According to DFT-r2SCAN, Pd6ZnAl (P4/mmm) has a bulk modulus of 176 GPa.

According to DFT-r2SCAN, Bi2O3 (P21/c) has a bulk modulus of 37 GPa. As measured, Bi2O3 (alpha, monoclinic, P21/c) has a bulk modulus of 85.4 GPa (powder, 300 K, high-pressure synchrotron XRD).

According to r²SCAN+rVV10, meyerhofferite (CaB3O3(OH)5·H2O) has an elastic constant (C44) of 20.1 GPa, an elastic constant (C55) of 26.7 GPa, an elastic constant (C66) of 28.2 GPa, an elastic constant (C14) of -6.3 GPa, an elastic constant (C15) of -0.5 GPa and an elastic constant (C16) of 8.0 GPa.

According to r²SCAN+rVV10, NaGaTe2 (I4/mcm) has a bulk over shear modulus of 2.57, a longitudinal sound speed of 2.82 km/s, a transverse sound speed of 1.43 km/s, a mean sound speed of 1.60 km/s, a Debye temperature of 156 K and a minimum lattice thermal conductivity of 0.34 W/(m K).